tetragonal Sc3Ru2Si (scandium ruthenium silicide) (P4/mmm, tetragonal) was studied in r²SCAN, where its phonon contribution to the basal-plane electrical resistivity at 300 K equals 6.649 μΩ cm, its c-axis electron-phonon resistivity at 300 K equals 23.75 μΩ cm, its e-ph coupling constant equals 0.233 and its conduction-electron mean free path at 300 K equals 18.39 nm.

hexagonal TiTaAlC (titanium tantalum aluminum carbide) (P-6m2, hexagonal) was studied in r²SCAN, where its phonon contribution to the basal-plane electrical resistivity at 300 K equals 17.28 μΩ cm, its c-axis electron-phonon resistivity at 300 K equals 34.72 μΩ cm, its e-ph coupling constant equals 0.211 and its conduction-electron mean free path at 300 K equals 10.32 nm.

Within r²SCAN, tetragonal intermetallic Zr3CuZn2 (P4mm, tetragonal) is found to have a phonon contribution to the basal-plane electrical resistivity at 300 K of 58.01 μΩ cm, a c-axis electron-phonon resistivity at 300 K of 60.70 μΩ cm, an e-ph coupling constant of 0.518 and a conduction-electron mean free path at 300 K of 4.906 nm.

Within r²SCAN, hexagonal AlZrSiN (P6_3mc, hexagonal) (on the lattice of AlTiSiN) is found to have a phonon contribution to the basal-plane electrical resistivity at 300 K of 36.88 μΩ cm, a c-axis electron-phonon resistivity at 300 K of 106.7 μΩ cm, an e-ph coupling constant of 0.905 and a conduction-electron mean free path at 300 K of 2.657 nm.

Within r²SCAN, tetragonal intermetallic ScTiAg (P4/nmm, tetragonal) is found to have a phonon contribution to the basal-plane electrical resistivity at 300 K of 40.60 μΩ cm, a c-axis electron-phonon resistivity at 300 K of 73.30 μΩ cm, an e-ph coupling constant of 0.616 and a conduction-electron mean free path at 300 K of 3.062 nm.

Within r²SCAN, rhombohedral Sc2GeTe (R3m, rhombohedral) (remark: doubtful) is found to have a phonon contribution to the basal-plane electrical resistivity at 300 K of 43.53 μΩ cm, a c-axis electron-phonon resistivity at 300 K of 38.08 μΩ cm, an e-ph coupling constant of 0.112 and a conduction-electron mean free path at 300 K of 18.34 nm.

tetragonal intermetallic IrCu4Al5 (P4/m, tetragonal) was studied in r²SCAN, where its phonon contribution to the basal-plane electrical resistivity at 300 K equals 14.66 μΩ cm, its c-axis electron-phonon resistivity at 300 K equals 13.31 μΩ cm, its e-ph coupling constant equals 0.427 and its conduction-electron mean free path at 300 K equals 11.69 nm.

tetragonal BaRhSnGe2 (barium rhodium tin germanide) (I4mm, tetragonal) (on the lattice of BaNiSnGe2) was studied in r²SCAN, where its phonon contribution to the basal-plane electrical resistivity at 300 K equals 22.79 μΩ cm, its c-axis electron-phonon resistivity at 300 K equals 19.72 μΩ cm, its e-ph coupling constant equals 0.348 and its conduction-electron mean free path at 300 K equals 10.24 nm.

Within r²SCAN, tetragonal intermetallic Au3Zn (P4/mmm, tetragonal) is found to have a phonon contribution to the basal-plane electrical resistivity at 300 K of 6.324 μΩ cm, a c-axis electron-phonon resistivity at 300 K of 7.502 μΩ cm, an e-ph coupling constant of 0.406 and a conduction-electron mean free path at 300 K of 14.22 nm.

Hf4RhCu (P4/mmm) was studied in r²SCAN, where its phonon contribution to the basal-plane electrical resistivity at 300 K equals 20.38 μΩ cm, its c-axis electron-phonon resistivity at 300 K equals 49.28 μΩ cm, its e-ph coupling constant equals 0.310 and its conduction-electron mean free path at 300 K equals 6.722 nm.

Within r²SCAN, tetragonal intermetallic Mg2YAg3 (P4/mmm, tetragonal) is found to have a phonon contribution to the basal-plane electrical resistivity at 300 K of 9.925 μΩ cm, a c-axis electron-phonon resistivity at 300 K of 12.64 μΩ cm, an e-ph coupling constant of 0.345 and a conduction-electron mean free path at 300 K of 11.29 nm.

Within GGA-PBEsol, trigonal MgLaCu2Ge2 (magnesium lanthanum copper germanide) (P-3m1, trigonal) (on the lattice of MgLaPd2Ge2) is found to have a phonon contribution to the basal-plane electrical resistivity at 300 K of 28.03 μΩ cm, a c-axis electron-phonon resistivity at 300 K of 24.13 μΩ cm, an e-ph coupling constant of 0.410 and a conduction-electron mean free path at 300 K of 6.697 nm.

rhombohedral intermetallic Ta4Mo3 (R-3m, rhombohedral) was studied in r²SCAN, where its phonon contribution to the basal-plane electrical resistivity at 300 K equals 10.57 μΩ cm, its c-axis electron-phonon resistivity at 300 K equals 11.17 μΩ cm, its e-ph coupling constant equals 0.442 and its conduction-electron mean free path at 300 K equals 9.532 nm.

tetragonal intermetallic PdAuSn4 (P4/mmm, tetragonal) was studied in r²SCAN, where its phonon contribution to the basal-plane electrical resistivity at 300 K equals 18.04 μΩ cm, its c-axis electron-phonon resistivity at 300 K equals 16.42 μΩ cm, its e-ph coupling constant equals 0.653 and its conduction-electron mean free path at 300 K equals 7.142 nm.

Within r²SCAN, tetragonal intermetallic TiNb2Mo5 (I4/mmm, tetragonal) is found to have a phonon contribution to the basal-plane electrical resistivity at 300 K of 6.450 μΩ cm, a c-axis electron-phonon resistivity at 300 K of 6.498 μΩ cm, an e-ph coupling constant of 0.347 and a conduction-electron mean free path at 300 K of 11.21 nm.

Within GGA-PBEsol, hexagonal CaPtAs (calcium platinum arsenide) (P-6m2, hexagonal) (on the lattice of LaPtAs) is found to have a phonon contribution to the basal-plane electrical resistivity at 300 K of 23.30 μΩ cm, a c-axis electron-phonon resistivity at 300 K of 79.24 μΩ cm, an e-ph coupling constant of 0.654 and a conduction-electron mean free path at 300 K of 4.958 nm. Experiment gives unstrained CaPtAs (tetragonal noncentrosymmetric CaPtAs type, I41md) an electron–phonon coupling constant of 0.5 (ceramic, by McMillan's formula, specific heat and Tc).

Within r²SCAN, trigonal intermetallic PtAu2 (P-3m1, trigonal) is found to have a phonon contribution to the basal-plane electrical resistivity at 300 K of 4.203 μΩ cm, a c-axis electron-phonon resistivity at 300 K of 3.495 μΩ cm, an e-ph coupling constant of 0.212 and a conduction-electron mean free path at 300 K of 28.52 nm.

hexagonal ScHfSnN (scandium hafnium tin nitride) (P-6m2, hexagonal) was studied in r²SCAN, where its phonon contribution to the basal-plane electrical resistivity at 300 K equals 16.90 μΩ cm, its c-axis electron-phonon resistivity at 300 K equals 80.51 μΩ cm, its e-ph coupling constant equals 0.389 and its conduction-electron mean free path at 300 K equals 7.622 nm.

tetragonal intermetallic AgIrCu (P4/nmm, tetragonal) was studied in r²SCAN, where its phonon contribution to the basal-plane electrical resistivity at 300 K equals 15.52 μΩ cm, its c-axis electron-phonon resistivity at 300 K equals 55.77 μΩ cm, its e-ph coupling constant equals 0.507 and its conduction-electron mean free path at 300 K equals 4.805 nm.

ZrAgCu (P-6m2) was studied in GGA-PBEsol, where its phonon contribution to the basal-plane electrical resistivity at 300 K equals 31.98 μΩ cm, its c-axis electron-phonon resistivity at 300 K equals 20.90 μΩ cm, its e-ph coupling constant equals 0.578 and its conduction-electron mean free path at 300 K equals 4.306 nm.

tetragonal intermetallic TaNbAu (P4/nmm, tetragonal) (on the lattice of TaNbPd) was studied in GGA-PBEsol, where its phonon contribution to the basal-plane electrical resistivity at 300 K equals 17.11 μΩ cm, its c-axis electron-phonon resistivity at 300 K equals 21.28 μΩ cm, its e-ph coupling constant equals 0.464 and its conduction-electron mean free path at 300 K equals 6.787 nm.

tetragonal intermetallic Mo2Rh (I4/mmm, tetragonal) was studied in r²SCAN, where its phonon contribution to the basal-plane electrical resistivity at 300 K equals 8.532 μΩ cm, its c-axis electron-phonon resistivity at 300 K equals 11.71 μΩ cm, its e-ph coupling constant equals 0.351 and its conduction-electron mean free path at 300 K equals 11.09 nm.

tetragonal intermetallic Pt5Au (P4/mmm, tetragonal) was studied in r²SCAN, where its phonon contribution to the basal-plane electrical resistivity at 300 K equals 13.28 μΩ cm, its c-axis electron-phonon resistivity at 300 K equals 18.00 μΩ cm, its e-ph coupling constant equals 0.527 and its conduction-electron mean free path at 300 K equals 6.337 nm.

tetragonal TaPdGe2 (tantalum palladium germanide) (P4/nmm, tetragonal) (on the lattice of TaCuGe2) was studied in r²SCAN, where its phonon contribution to the basal-plane electrical resistivity at 300 K equals 39.39 μΩ cm, its c-axis electron-phonon resistivity at 300 K equals 99.76 μΩ cm, its e-ph coupling constant equals 0.572 and its conduction-electron mean free path at 300 K equals 5.646 nm.